Calculated properties

Q: What does SevenNet-l3i5 (machine-learned potential) give for a sheet of Sn2Pt2Se7S?
A: The formation energy from the elements is -0.35 eV/atom.

Task: estimate the SevenNet-l3i5 (machine-learned potential) result for the (11-20) surface of HfZrN2 (P-6m2) (4.8 Å film).
Answer: surface formation energy 2.19 J/m2

Task: estimate the PET-OMat-S (machine-learned potential) result for the (0 1 0) surface plane of AlGaN3Sc (#44) (t_film = 6.6 Å).
Answer: surface formation energy 0.92 J/m2

Task: estimate the DFT-PBE result for the (11-20) surface of In3PAs2 (P3m1) (6.5 Å film).
Answer: computed bandgap 0.59 eV
Experimentally, bulk In3PAs2 (alloy, F-43m) has a band gap of 0.7 eV (0 K, transmission edge and photoluminescence).

Q: What does DFT-PBE give for neutral interstitial Cs in AgCl6CrCs2 (#164) (30-atom cell, μ_i = μ_i(pure element))?
A: The formation energy is -0.71 eV.

Q: What does hybrid DFT (HSE06) give for Sn2Si3Ge5 (Cm)?
A: The computed largest E_g near the Fermi energy is 0.594 eV and the computed E_LUMO − E_HOMO is 0.594 eV.

Q: What does DFT-PBEsol give for KPb (P4/mmm)?
A: The V/N is 33.7 Å³ per atom.
Experiment gives KPb (I41/acd) a volume of 39.21 Å³/atom (diffraction).

Q: What does DFT (r2SCAN) give for the (0 0 1) surface plane of AsCd (#61) (t_film = 12.3 Å)?
A: The conduction band minimum below the vacuum level is 4.02 eV.

Q: What does SCAN give for a neutral C vacancy in Ge3C (P3m1) (36-atom cell, Ge-rich) (remark: doubtful: it includes the strain energy of another functional's geometry)?
A: The formation energy is -0.67 eV.

Task: estimate the DFT-PBE result for Mg-site Cu (site 7 of 7) in GaMg14Zn (#38) (1 in every 28 substituted).
Answer: DOS within ~0.4 eV of E_F 0.393 states/eV per atom

Q: What does DFT (r2SCAN) give for Lu4S5O (C2)?
A: The a is 11.42 angstrom, the b lattice parameter is 6.461 angstrom, the c is 6.793 angstrom, the density is 6.721 g/cm³, the mean NN distance is 2.456 angstrom and the angle between the a and c axes of the conventional cell is 120.3 °.

Task: estimate the DFT (r2SCAN) result for a film, in (001) orientation, of Cu (≈7 Å thick, Cu → Co substitution at the outermost Cu sites).
Answer: DOS within ~0.2 eV of E_F 0.872 states/eV per atom, electron spin polarization in an energy window around E_F -68.97 % and largest local spin magnetic moment μ_spin 1.978 Bohr magnetons

Q: What does HSE06@PBE give for the (1 0 0) surface plane of Al2InP3 (#44) (t_film = 5.9 Å)?
A: The ionization potential is 5.94 eV.

Q: What does rVV10 give for Ge4SOSeTe (Pm)?
A: The computed bandgap is 0.58 eV.

Q: What does DFT-PBEsol give for the (010) surface of TiW (Cmmm) (11.3 Å film)?
A: The surface formation energy is 2.67 J/m2.

Task: estimate the DFT-PBE result for CuW (#129).
Answer: V/N 14.4 Å³ per atom